Task: estimate the BEEF-vdW result for Ge$_{2}$TeSe$_{6}$ (space group #162) (remark: doubtful: the gap is so narrow that the bands may be crossed or inverted).
Answer: calculated smallest direct gap 0.645 eV

Q: What does HSE06 give for InGa$_{4}$AlN$_{6}$ (space group #143) (-1.5% uniaxial strain along [0001], other dimensions held)?
A: The calculated smallest direct gap is 3.110 eV and the median energy of the optical transitions is 9.068 eV.

Task: estimate the HSE06 result for ordered In$_{0.5}$Ga$_{2.5}$BP$_{4}$ (space group #160).
Answer: calculated smallest direct gap 0.809 eV

When unstrained MgGeP2 (sphalerite, F-43m) is measured, the band gap is 2.0 eV.
Task: estimate the HSE06 result for chalcopyrite MgGeP$_{2}$ (+3% biaxial strain in the (001) plane, other dimensions held).
Answer: calculated smallest direct gap 2.107 eV, hole mass (harmonic mean over directions) 0.287 m_e, median energy of the optical transitions 5.132 eV, energy relative to the unstrained cell 18.91 meV/atom and mean in-plane stress, positive in tension 4.399 GPa

Q: What does PBEsol0 give for LiBa2AgAs2 (space group P-6m2)?
A: The calculated smallest direct gap is 1.807 eV.

Q: What does SCAN give for LuInSe$_{2}$ (space group #160)?
A: The calculated smallest direct gap is 2.054 eV.

Task: estimate the HSE06 result for CsRb$_{2}$ReO$_{4}$ (space group #82) (-3.6% uniaxial strain along [110]).
Answer: calculated smallest direct gap 3.344 eV

Q: What does DD-RSH-CAM give for Pb$_{2}$ZnWO$_{6}$ (space group #87) (at 12 GPa)?
A: The calculated smallest direct gap is 3.854 eV.

In the lab, YbNbO4 (monoclinic fergusonite, C2/c) shows a band gap of 4.9 eV (powder, UV-vis diffuse reflectance).
Q: What does HSE06 give for YbNbO$_{4}$ (space group #141) (remark: 4f levels left out)?
A: The calculated smallest direct gap is 5.730 eV, the shear modulus (Hill average) is 34.57 GPa, the Young's modulus (Hill average) is 96.17 GPa, the elastic constant C11 is 253.5 GPa, the elastic constant C12 is 87.76 GPa and the elastic constant C13 is 91.35 GPa.

Task: estimate the HSE06 result for GeSiC (space group I-4m2) (+3% biaxial strain in the (001) plane).
Answer: calculated smallest direct gap 0.660 eV

Q: What does GW (G0W0@PBE) give for HfSiO$_{4}$ (space group #216) (+2.4% uniaxial strain along [110])?
A: The calculated smallest direct gap is 7.010 eV.

Q: What does PBEsol give for BaBiPO$_{6}$ (space group #149)?
A: The calculated smallest direct gap is 1.534 eV.

Task: estimate the LC-ωPBE result for C$_{2}$HCl$_{5}$ (space group #62) (at 1 GPa).
Answer: calculated smallest direct gap 12.29 eV

Task: estimate the DD-r2SCANH result for H$_{4}$Hg$_{2}$N$_{2}$BrCl (space group #25) (+2.4% biaxial strain in the (001) plane).
Answer: calculated smallest direct gap 4.521 eV

Task: estimate the PBE0 result for LiNbS$_{3}$ (space group #148).
Answer: calculated smallest direct gap 2.498 eV

Task: estimate the PBEsol result for ordered RbTe$_{0.75}$Se$_{0.25}$ (space group #6).
Answer: calculated smallest direct gap 0.959 eV